Computed values

Task: estimate the DFT (LDA) result for an ultrathin sheet of hexagonal WS₂ [No. 194] (1 layer).
Answer: electron affinity 3.94 eV
As measured, WS2 (R3m) has an electron affinity of 3.62 eV (film, 1 layer, inverse photoemission with UPS).

Task: estimate the DFT (PBE) result for monoclinic ordered Mg₀.₂₅Cd₀.₇₅S₀.₅Se₀.₅(010) surface [No. 8] (6.3 Å film).
Answer: electron affinity 3.87 eV

Task: estimate the DFT (r2SCAN) result for rhombohedral AlBiO₃(11-20) surface (8.0 Å film).
Answer: electron affinity 3.44 eV

Task: estimate the HSE06@PBE result for orthorhombic AuKS(100) surface [No. 63] (12.5 Å film).
Answer: electron affinity 2.16 eV

Q: What does r2SCAN+D3(BJ) give for an ultrathin sheet of monoclinic Sb₂STe₂ [No. 12] (1 layer)?
A: The electron affinity is 4.19 eV.

Q: What does PBE+D3(BJ) give for tetragonal Bi₂O₂S(100) surface [No. 139] (7.6 Å film)?
A: The electron affinity is 3.20 eV.

Task: estimate the r2SCAN+rVV10 result for a sheet of ScBiSb2Se3Te3 [Pm] (2 layers) (remark: doubtful).
Answer: electron affinity 5.37 eV

Q: What does PBE+D3 give for rhombohedral ordered Cd₀.₇₅Zn₀.₂₅S₀.₅Se₀.₅(11-20) surface [No. 160] (4.1 Å film)?
A: The electron affinity is 3.50 eV.

Task: estimate the DFT (PBEsol) result for trigonal ordered In₀.₂₅Ga₀.₅Sc₀.₂₅N(11-20) surface [No. 156] (5.0 Å film).
Answer: electron affinity 3.85 eV

Task: estimate the PBE0@PBE result for the (0001) surface of K3P [P63/mmc] (4.9 Å film).
Answer: electron affinity 1.36 eV

Task: estimate the HSE06+D3(BJ) result for rhombohedral InGdN₂(11-20) surface [No. 166] (3.5 Å film).
Answer: electron affinity 2.99 eV

Task: estimate the DFT (PBEsol) result for orthorhombic GaAl₂As₃(010) surface [No. 44] (18.3 Å film).
Answer: electron affinity 4.26 eV

Q: What does hybrid DFT (HSE06) give for a (101) film of GeO2 (about 7 Å thick)?
A: The electron affinity is 4.50 eV.

Task: estimate the r2SCAN+D3(BJ) result for a sheet of SnSSe [C2/m] (2 layers).
Answer: electron affinity 5.29 eV

Task: estimate the HSE06@PBE result for an ultrathin sheet of monoclinic Sb₃GaSeS₃Te₂ [No. 8] (2 layers) (remark: doubtful).
Answer: electron affinity 5.37 eV

Q: What does HSE06@PBE give for rhombohedral Na₂HCl(11-20) surface [No. 166] (7.4 Å film)?
A: The electron affinity is 1.31 eV.

Task: estimate the DFT (PBEsol) result for hexagonal ordered CaCl₁.₅Br₀.₅(11-20) surface [No. 187] (4.7 Å film).
Answer: electron affinity 2.02 eV

Task: estimate the PBE+D3 result for the (11-20) surface of hexagonal La2O2S [P-3m1] (6.1 Å film).
Answer: electron affinity 1.68 eV

Task: estimate the PBE0@PBE result for wurtzite CdS(10-10) surface (14.5 Å film).
Answer: electron affinity 4.11 eV
When CdS (P63mc) is measured, the electron affinity is 4.8 eV (single crystal, photoemission).

Task: estimate the DFT (LDA) result for trigonal ordered Mg₀.₅Cd₀.₅Se(11-20) surface [No. 156] (8.5 Å film).
Answer: electron affinity 4.19 eV

Task: estimate the DFT (PBE) result for a neutral Ge vacancy in a sheet of GeS (32-atom cell).
Answer: electron affinity 4.88 eV

Task: estimate the DFT (PBEsol) result for a sheet of Ge2SSe.
Answer: electron affinity 3.41 eV

Task: estimate the DFT (PBE) result for an ultrathin sheet of ordered BiSbSe₀.₅Te₂.₅.
Answer: electron affinity 4.50 eV

Task: estimate the DFT (PBEsol) result for tetragonal PbSnBa₂O₆(100) surface [No. 87] (8.9 Å film).
Answer: electron affinity 5.44 eV

Q: What does PBE+D3 give for the (001) surface of GeSiO4 [P21] (7.1 Å film)?
A: The electron affinity is 5.33 eV.

Q: What does DFT (PBE) give for trigonal KRbGeF₆(11-20) surface [No. 156] (8.8 Å film)?
A: The electron affinity is 2.70 eV.

Q: What does r2SCAN+D4 give for an ultrathin sheet of monoclinic InBi₂SbTe₆ [No. 6] (2 layers) (remark: doubtful)?
A: The electron affinity is 5.09 eV.

Task: estimate the PW91 result for CdTe(110) surface (13.8 Å film).
Answer: electron affinity 4.04 eV
Measurements on CdTe (F-43m) find an electron affinity of 4.28 eV (p-type).

Task: estimate the HSE06@PBE result for InP(110) surface (4.2 Å film).
Answer: electron affinity 3.40 eV
Experimentally, the (110) surface of InP (F-43m) has an electron affinity of 4.4 eV ((110) face, derived from the photoelectric threshold).

Task: estimate the DFT (r2SCAN) result for trigonal Zr₂HfS₆(11-20) surface [No. 164] (9.4 Å film).
Answer: electron affinity 4.87 eV

Task: estimate the DFT (PBEsol) result for InSb(110) surface (9.4 Å film).
Answer: electron affinity 3.86 eV
Experiment gives it an electron affinity of 4.59 eV (single crystal, (110) face, photoelectric threshold minus gap).

Task: estimate the DFT (LDA) result for the (001) surface of monoclinic HfO2 [P21/c] (10.4 Å film) (remark: doubtful: the cells may differ in a second way, such as a distortion that only some of them made, so their differences needn't come from the stated change).
Answer: electron affinity 3.80 eV
As measured, HfO2 (phase not stated) has an electron affinity of 2.7 eV.